A neutral Ag-on-Se antisite defect (4-fold site) in Ba2Ag2Se3 (P-1) (28-atom cell) was studied in DFT-PBEsol (remark: doubtful: the moment doesn't fit the electron count, so bands are partly filled on this k-mesh), where its computed largest Eg near the Fermi energy equals 1.012 eV and its computed HOMO-LUMO energy gap ΔEHL equals 0.000 eV.
A Br atom occupying a S lattice site (site 1 of 3) in BaCaGeS4 (P21/m) (1 in 16) was studied in DFT-HSE06, where its computed largest Eg near the Fermi energy equals 1.277 eV, its computed HOMO-LUMO energy gap ΔEHL equals 1.277 eV, its cell spin magnetic moment equals 1 μ_B and its maximum local spin moment equals 0.216 μ_B.
Within DFT-HSE06, a Se atom occupying an O lattice site (4-fold site) in La2Ni2O5 (C2/c) (1 in 20) is found to have a computed largest Eg near the Fermi energy of 2.740 eV, a computed HOMO-LUMO energy gap ΔEHL of 2.740 eV, a cell spin magnetic moment of 8 μ_B and a maximum local spin moment of 1.705 μ_B.
Within DD-r2SCANH, ε-molybdic oxide is found to have a computed largest Eg near the Fermi energy of 3.859 eV and a computed HOMO-LUMO energy gap ΔEHL of 3.859 eV. Measurements on MoO3 (orthorhombic alpha-MoO3, Pnma) find a band gap of 3.2 eV.
Within LDA+U, a Hf atom occupying a Zn lattice site in indium gallium zinc oxide (R3m) (1 in 4) is found to have a computed largest Eg near the Fermi energy of 1.424 eV and a computed HOMO-LUMO energy gap ΔEHL of 0.000 eV. Measurements on undoped InGaZnO4 (phase not stated) find a band gap of 3.4 eV.
Within DD-r2SCANH+SOC, Cd5Se4Te (I-4) is found to have a computed largest Eg near the Fermi energy of 1.623 eV and a computed HOMO-LUMO energy gap ΔEHL of 1.623 eV. Experimentally, CdSe0.8Te0.2 (alloy, P63mc) has a band gap of 1.56 eV (film, optical absorption).
A neutral missing P atom (next to 4 Al) in GaAl4P2As3 (Imm2) (30-atom cell) was studied in DD-r2SCANH (remark: doubtful: the moment doesn't fit the electron count, so bands are partly filled on this k-mesh), where its computed largest Eg near the Fermi energy equals 0.905 eV, its computed HOMO-LUMO energy gap ΔEHL equals 0.000 eV, its cell spin magnetic moment equals 0.504 μ_B and its maximum local spin moment equals 0.031 μ_B.
An Al atom occupying a Zn lattice site in MgZnS2 (Pmn21) (1 in 16) was studied in DFT-r2SCAN, where its computed largest Eg near the Fermi energy equals 3.265 eV and its computed HOMO-LUMO energy gap ΔEHL equals 0.000 eV.
Within DD-r2SCANH, a neutral missing Ti atom in Li2BaTiO4 (I-42m) (32-atom cell) (remark: doubtful) is found to have a computed largest Eg near the Fermi energy of 4.170 eV.
Within DFT-HSE06, Ag substituting for Mg (site 1 of 2) in Mg2HgTe3 (Cc) (25% Ag) is found to have a computed largest Eg near the Fermi energy of 1.529 eV and a computed HOMO-LUMO energy gap ΔEHL of 0.000 eV.
Within DFT-HSE06, MgTa2S4 (Imm2) is found to have a computed largest Eg near the Fermi energy of 0.525 eV and a computed HOMO-LUMO energy gap ΔEHL of 0.525 eV.
Within DFT-r2SCAN, Mg2Cd3S3Te2 (Cm) is found to have a computed largest Eg near the Fermi energy of 0.636 eV and a computed HOMO-LUMO energy gap ΔEHL of 0.636 eV.